{"formula": "La2NiCoO6", "sg": "P21/c", "xc": "r2SCAN+U", "B_0 [GPa]": 166}
{"formula": "Tb4Fe2Ni2C4H", "sg": "P42/mmc", "xc": "r2SCAN", "B_0 [GPa]": 136}
{"formula": "rock-salt chromium(II) selenide", "sg": "Fm-3m", "xc": "r2SCAN", "B_0 [GPa]": 82}
{"formula": "SrFe5P3", "sg": "Cmcm", "xc": "r2SCAN", "B_0 [GPa]": 93}
{"formula": "manganese(III) oxyhydroxide (MnO(OH))", "sg": "Cc", "experiment": "MnO(OH) (P21/c): bulk modulus 98 GPa (powder, synchrotron X-ray diffraction in a diamond anvil cell)", "xc": "r2SCAN+U", "B_0 [GPa]": 98}
{"formula": "Sr2ZnGe", "sg": "P21/m", "xc": "r2SCAN", "B_0 [GPa]": 34}
{"formula": "sodium hexafluorophosphate (NaPF6)", "sg": "Fm-3m", "xc": "r2SCAN", "B_0 [GPa]": 27}
{"formula": "K3AlGe2Ta4O17", "sg": "C2/m", "xc": "r2SCAN", "B_0 [GPa]": 210}
{"formula": "Ba2HF3", "sg": "Pn-3m", "xc": "r2SCAN", "B_0 [GPa]": 53}
{"formula": "potassium hexafluoroniobate (KNbF6)", "sg": "Fm-3m", "xc": "r2SCAN", "B_0 [GPa]": 16}
{"formula": "Cu3FeO3", "sg": "Pca21", "xc": "r2SCAN+U", "B_0 [GPa]": 91}
{"formula": "HfFe4Al8", "sg": "I4/mmm", "xc": "r2SCAN", "B_0 [GPa]": 131}
{"formula": "selenium(IV) oxide (SeO2)", "sg": "Cmce", "case": "non-spin-polarized", "xc": "r2SCAN+rVV10", "B_0 [GPa]": 23}
{"formula": "lithium magnesium phosphate (LiMgPO4)", "sg": "Pnma", "xc": "r2SCAN", "B_0 [GPa]": 97}
{"formula": "tetragonal spinel iron(II) chromite", "experiment": "FeCr2O4 (phase not stated): bulk modulus 203.3 GPa (293 K, cubic, from single-crystal elastic constants)", "xc": "r2SCAN+U+rVV10", "B_0 [GPa]": 198}
{"formula": "KFe2OF5", "sg": "P4/mmm", "xc": "r2SCAN+U", "B_0 [GPa]": 104}
{"formula": "Mg3VO4", "sg": "Cmmm", "xc": "r2SCAN", "B_0 [GPa]": 173}
{"formula": "Y4Mn3Al5", "sg": "P-6m2", "xc": "r2SCAN", "B_0 [GPa]": 72}
{"formula": "La2Mo2O9", "sg": "P1", "xc": "r2SCAN", "B_0 [GPa]": 85}
{"formula": "Fe4Be21B3", "sg": "R-3m", "xc": "r2SCAN", "B_0 [GPa]": 164}
{"formula": "Cu2SiO4", "sg": "I41/amd", "xc": "r2SCAN+U", "B_0 [GPa]": 115}
{"formula": "WOs3", "sg": "P63/mmc", "xc": "r2SCAN", "B_0 [GPa]": 399}
{"formula": "FePd2Ge3", "sg": "Pnma", "xc": "PBEsol", "B_0 [GPa]": 159}
{"formula": "LiYVO4", "sg": "Pnma", "xc": "r2SCAN+U", "B_0 [GPa]": 83}